First-principles data

Compound & Space group & Case & Theory & Result & expt. \\
\hline
ZrSi2 & Cmcm & - & r²SCAN+D4 & volume 17 Å³/atom & volume = 16.79 Å³/atom (diffraction) \\
terbium phosphate & I4$_1$/amd & - & vdW-DF3-opt2 & lattice constant a 6.923 Å; lattice constant c 6.063 Å & a = 6.931, c = 6.061 Å (diffraction) \\
La$_3$Ni & Pnma & - & BLYP & net moment 0.0 μB/atom & - \\
strontium azide & Fddd & - & DFT (LDA) & electronic permittivity 3.18 & - \\
cesium hexafluorohafnate & P-3m1 & - & HSE06+D3 & calculated least direct gap 9.61 eV & - \\
orthorhombic zinc germanium nitride & - & using the r²SCAN-relaxed structure & r²SCAN0 & calculated band gap 4.2 eV & band gap = 3.42 eV (powder) \\
marcasite ruthenium diphosphide & - & - & vdW-DF-cx & calculated band gap 0.5 eV & optical gap = 0.8 eV (298 K) \\
Pt$_5$Se$_4$ & P2$_1$/c & - & DFT-HSE06 & volume 18 Å³/atom & volume = 18.35 Å³/atom (diffraction) \\